DFT results

Within SevenNet-l3i5 (machine-learned potential), Ag2Ba2S2Se in #12 is found to have an atomic volume of 29.0 Å³ per atom.
Experimentally, unstrained AgInO2 (R-3m) has a volume of 14.63 Å³/atom (diffraction). 3R-silver indium oxide (-2.4% uniaxial strain parallel to [1-100]) was studied in rMS-RPBEl, where its atomic volume equals 15.1 Å³ per atom.